PBEsol predicts that BeMg2O3 [Imm2] has a calculated electronic band gap of 4.0 eV.
PBEsol gives Na3Sr3AsSb2 [P-62m] a lowest optical-branch frequency at the BZ center (negative for an imaginary mode) of 84.16 1/cm.
r2SCAN predicts that Sr2Zn2O2SeTe [P3m1] has a V/N of 22 A^3/atom.
PET-OMAD-S (machine-learned potential) predicts that SnGeSi2O8 [Cmmm] (remark: without LO-TO splitting) has a highest phonon wavenumber at q = 0 (without LO–TO splitting) of 856 1/cm.
HSE06+SOC predicts that GdCuO2 [P63/mmc] (at 4.5 GPa) has a magnetic moment per atom of 1.7 μB/atom.
PBEsol predicts that SrGe2 [R-3m] (remark: doubtful) has a phonon contribution to the basal-plane electrical resistivity at 300 K of 50.20 micro-ohm cm, a phonon resistivity ρph parallel to c at T = 300 K of 24.69 micro-ohm cm, a dimensionless electron–phonon coupling λel-ph of 0.117 and a mean free path of electrons at 300 K of 17.03 nm.
SevenNet-l3i5 (machine-learned potential) predicts that NiVP2 [P63/mmc] has a lowest optical-branch frequency at the BZ center (negative for an imaginary mode) of 106.9 1/cm.
r2SCAN gives La3AlS [Pm-3m] (on the lattice of La3ScS) a lowest optical-branch frequency at the BZ center (negative for an imaginary mode) of -42.68 1/cm.
PBEsol predicts that AcAg2BS4 [I222] (-3.6% uniaxial strain along [100], other dimensions held) has an E_strain of 10.13 meV atom⁻¹ and a uniaxial stress σ (positive in tension) of -4.860 GPa.
MACE-MPA-0 (machine-learned potential) gives BaPdN [P42/mmc] a V/N of 22 A^3/atom.
r2SCAN predicts that Co2Pt8ZnCd [I4/mmm] (at 10 GPa) has a lowest optical-branch frequency at the BZ center (negative for an imaginary mode) of -43.00 1/cm.
PBEsol gives TiV2C2 [Immm] a Debye temperature ΘD from the average sound velocity of 788.3 K.
PBEsol gives Ba3As3P3N8O6 [P1] (remark: doubtful: the cell isn't fully relaxed) a V/N of 14 A^3/atom.
HSE06 gives Y3Fe2Cd [P4/mmm] (on the lattice of Y3Fe2Zn) a D(E) averaged from about 0.2 eV below to about 0.2 eV above EF of 0.439 states/eV per atom, a near-EF spin polarization of 10.76 % and a max. atomic spin moment ms of 3.397 μ_B.
SevenNet-0 (machine-learned potential) predicts that Sc3Ir2Sn [P4/mmm] has a V/N of 19 A^3/atom.
In experiments on BaSrMo2O8 (alloy, I41/a), the band gap is 4.71 eV (nanostructure, UV-visible absorption). PBEsol gives BaSrMo2O8 [Pm] a calculated lowest direct bandgap of 3.909 eV.
In experiments on unstrained ZnSe (P63mc), the volume is 22.39 Å³/atom (diffraction). PBEsol gives wurtzite ZnSe [P63mc] (+2% uniaxial strain along [1-100]) a V/N of 22 A^3/atom.
When unstrained LiTaO3 (R3c) is measured, the smallest direct gap is 4.9 eV (298 K). HSE06 gives ferroelectric LiTaO3 [R3c] (+3% uniaxial strain along [0001], other dimensions held) a calculated lowest direct bandgap of 4.831 eV.
N12 gives Mg2Zn3Al [R-3m] a D(E) averaged from about 0.2 eV below to about 0.2 eV above EF of 0.322 states/eV per atom.
MACE-MPA-0 (machine-learned potential) predicts that Cd4S3Se [I4/mmm] (remark: without LO-TO splitting) has a highest phonon wavenumber at q = 0 (without LO–TO splitting) of 233 1/cm.
AM05 gives ZrC2 [P6/mmm] a V/N of 9 A^3/atom.
PBEsol predicts that BaSrBiF [P4/nmm] has a lowest optical-branch frequency at the BZ center (negative for an imaginary mode) of 32.60 1/cm.
PBEsol predicts that Ca2PbTe3 [P-3m1] has a Debye temperature ΘD from the average sound velocity of 213.5 K.
r2SCAN gives Hf3CN2 [P-62m] (on the lattice of Nb3CN2) a bulk resistivity × MFP, c direction of 5.987 10⁻¹⁶ Ω m².